Calculated properties

According to rev-vdW-DF2, 2H-WS2 has a volume of 18.0 Å³ per atom. Measurements on it find a volume of 17.68 Å³/atom (diffraction).